Task: estimate the LAK result for HfZrO4 (P-4m2).
Answer: atomic volume 11.5 Å^3/atom

Task: estimate the SevenNet-0 (machine-learned potential) result for SnSi₃O₈ (C2/m, #12) (-0.5% biaxial strain in the (100) plane).
Answer: atomic volume 9.0 Å^3/atom

In the lab, Cu2O (Pn-3m) shows a volume of 12.97 Å³/atom (diffraction).
Q: What does rigid-ion Morse (force field) give for cuprite Cu₂O?
A: The atomic volume is 13.0 Å^3/atom.

Q: What does LDA give for Bi₂CdS₄ (bismuth cadmium sulfide) (I4̄2d, #122) (at 2 GPa)?
A: The atomic volume is 24.1 Å^3/atom.

Task: estimate the PBEsol result for TiNbO₄ (titanium niobium oxide) (Cmmm, #65).
Answer: atomic volume 11.0 Å^3/atom

Q: What does PBE give for V2AlC MAX phase (P63/mmc) (-1% biaxial strain in the (0001) plane)?
A: The atomic volume is 11.9 Å^3/atom.

Q: What does PBEsol give for Ga₃Al₃N₅P (Cm, #8) (+3% biaxial strain in the (001) plane)?
A: The atomic volume is 12.7 Å^3/atom.

Q: What does PET-OMat-S (machine-learned potential) give for FeNi3ZnAl3 (P4mm)?
A: The atomic volume is 11.9 Å^3/atom.

Task: estimate the BLYP result for In3GaSbAs3 (R3m).
Answer: atomic volume 31.9 Å^3/atom

Measurements on Zr (Im-3m) at ambient pressure find a volume of 23.72 Å³/atom (diffraction).
Q: What does PBE give for beta-Zr (Im3̄m, #229) (at 1.5 GPa)?
A: The atomic volume is 22.5 Å^3/atom.

Q: What does PBE+U give for BaSrCr4O8 (Immm)?
A: The atomic volume is 14.4 Å^3/atom.

In experiments on unstrained Bi2Al4O9 (Pbam), the volume is 11.91 Å³/atom (diffraction).
Task: estimate the PBE result for mullite-type Bi₂Al₄O₉ (+2% uniaxial strain along [010]).
Answer: atomic volume 12.5 Å^3/atom

Q: What does PBEsol give for Cd₂SSe (P4/mmm, #123)?
A: The atomic volume is 21.1 Å^3/atom.

Q: What does revPBE give for CsCl-type PdAl (at 5 GPa)?
A: The atomic volume is 14.3 Å^3/atom.

Task: estimate the PET-OMat-S (machine-learned potential) result for In3Al4P3As4 (R3m).
Answer: atomic volume 24.7 Å^3/atom

Task: estimate the PBE result for TiBi₂S₆ (titanium bismuth sulfide) (Fdd2, #43) (+0.75% biaxial strain in the (001) plane).
Answer: atomic volume 36.2 Å^3/atom

Task: estimate the PBE+D3(BJ) result for WSSe (P3m1, #156) (-1.5% uniaxial strain along [11-20]).
Answer: atomic volume 18.4 Å^3/atom

In the lab, unstrained RbFe2S3 (Cmcm) shows a volume of 23.52 Å³/atom (diffraction).
Q: What does MACE-MPA-0 (machine-learned potential) give for RbFe₂S₃ (rubidium iron sulfide) (Cmcm, #63) (+1.6% uniaxial strain along [100])?
A: The atomic volume is 22.3 Å^3/atom.

Q: What does PET-OMAD-S (machine-learned potential) give for rock-salt ScBi (Fm-3m)?
A: The atomic volume is 26.1 Å^3/atom.

Task: estimate the PBEsol result for SnHgS2 (P-4m2).
Answer: atomic volume 29.1 Å^3/atom

Q: What does PBEsol give for HfZrGeO6 (P3m1)?
A: The atomic volume is 10.2 Å^3/atom.

Task: estimate the GFN1-xTB (tight binding) result for NbWMo₂Se₈ (niobium tungsten molybdenum selenide) (P3m1, #156) (-1% biaxial strain in the (0001) plane).
Answer: atomic volume 18.7 Å^3/atom

Q: What does SCAN give for B2 ScCd?
A: The atomic volume is 21.5 Å^3/atom.

Task: estimate the r2SCAN result for In₄PO₄I (C2/m, #12).
Answer: atomic volume 18.9 Å^3/atom

Task: estimate the MACE-MPA-0 (machine-learned potential) result for CaOsO2Se (P4/mmm) (at 9 GPa).
Answer: atomic volume 14.8 Å^3/atom

Q: What does PBEsol give for cubic perovskite SrHfS₃?
A: The atomic volume is 23.9 Å^3/atom.

In experiments on HfN (Fm-3m), the volume is 11.53 Å³/atom (diffraction).
Q: What does AM05 give for δ-HfN?
A: The atomic volume is 11.3 Å^3/atom.

Experimentally, unstrained ScIn3 (Pm-3m) has a volume of 22.18 Å³/atom (diffraction).
Q: What does PBEsol give for AuCu3-type ScIn₃ (-1% biaxial strain in the (111) plane)?
A: The atomic volume is 21.8 Å^3/atom.

Task: estimate the rev-vdW-DF2 result for TaNbSe₂Te₂ (P3m1, #156).
Answer: atomic volume 25.3 Å^3/atom

Task: estimate the LDA+U result for Ba₂FeNbO₆ (barium iron niobium oxide) (P4/mmm, #123) (-3% biaxial strain in the (001) plane) (remark: not the ground state; doubtful).
Answer: atomic volume 12.6 Å^3/atom

Q: What does PET-MAD-S 1.6+D3(BJ) (machine-learned potential) give for YScN₂ (yttrium scandium nitride) (C2/m, #12)?
A: The atomic volume is 12.9 Å^3/atom.

Task: estimate the PBE result for Nb₃TaCN₃ (Pmm2, #25).
Answer: atomic volume 10.9 Å^3/atom